| Crystal | Symmetry | System | Theory | Remark | Result | lab value |
|---|---|---|---|---|---|---|
| Cu₃TaSeS₃ | R3m, no. 160 | - | HSE06 | doubtful: it includes the strain energy of another functional's geometry | energy of mixing from Cu3TaS4 and Cu3TaSe4 in the P-43m structure -1.714 meV/atom | - |
| (112̄0) Sr₂CaF₆ surface | P3̄m1, no. 164 | d_slab = 5.9 Å | HSE06@PBE | - | calculated band gap 7.28 eV | - |
| karrooite (MgTi2O5) | Cmcm | (001) surface, 10.0 Å film | PBEsol | - | electron affinity 3.86 eV | - |
| ZrSi₂N₄ | Pm, no. 6 | neutral vacancy on the nitrogen sublattice (VN) (site 8 of 8), simulation box of 28 atoms | PBE | doubtful | calculated widest gap near the Fermi level 0.743 eV | - |
| TiS3 | P21/m | neutral S vacancy (site 3 of 3), under -1% of biaxial strain in the (001) plane, 32-atom cell | mBJ | - | calculated widest gap near the Fermi level 0.716 eV; calculated gap between filled and empty levels 0.716 eV | undoped TiS3 (P21/m): optical gap = 1.0 eV (rounded literature value) |
| alpha-cristobalite GeO2 | P41212 | - | PBEsol | - | formation energy -1.65 eV/atom | GeO2 (phase not stated): formation enthalpy = -580 kJ/mol (298 K) |
| GeSi₂N₄ | Cc, no. 9 | neutral vacancy on the germanium sublattice (VGe), simulation box of 28 atoms | LDA | - | net spin moment of the cell 4.001 μB; largest spin moment on one atom 0.470 μB | - |
| zirconium germanate (ZrGeO₄) | I4̄m2, no. 119 | (1 0 0) surface, d_slab = 3.9 Å | HSE06@PBE | - | electron affinity 4.14 eV | - |
| Sc6MgCdC2 | Fm-3m | Sn substituting for Mg, 1 in 4 | PBEsol | doubtful | density of states within about 0.4 eV of the Fermi level 0.839 states/eV per atom | - |
| stannic oxide (SnO₂) | P3₂21, no. 154 | (0001) surface, d_slab = 8.3 Å | r2SCAN | - | surface energy 0.63 J/m2 | - |
| (112̄0) CoRhAl surface | P3m1, no. 156 | d_slab = 4.0 Å | PBEsol | - | mean distance to the nearest neighbour 2.432 Å; distance between the film's outermost nuclei 2.851 Å; shortest distance between two atoms 2.204 Å | - |
| Si₂CGe | P3m1, no. 156 | - | PBE | - | volume 15.5 Å³/atom | - |
| Ga₃AlAs₃Sb | Amm2, no. 38 | substitutional lead impurity at the aluminum site (PbAl), 1 out of 4 | r2SCAN | doubtful | substitution energy 1.69 eV | - |
| hafnium ditelluride (HfTe₂) | P3̄m1, no. 164 | substitutional phosphorus impurity at the tellurium site (PTe), 1 out of 18 | PBE+D3(BJ) | - | lattice constant a 3.877 Å; lattice constant c 6.511 Å; mean distance from the doped site to its 3 nearest neighbours 2.519 Å; change in volume per atom -1.183 % | - |
| Cs₈BaPbBr₁₂ | R3̄, no. 148 | - | PET-OMat-S (machine-learned potential) | - | bulk modulus 9 GPa | - |
| BaSrPb₆ | Fm3̄m, no. 225 | - | LAK | doubtful: it includes the strain energy of another functional's geometry | energy of mixing from SrPb3 and BaPb3 in the Pm-3m structure 6.391 meV/atom | - |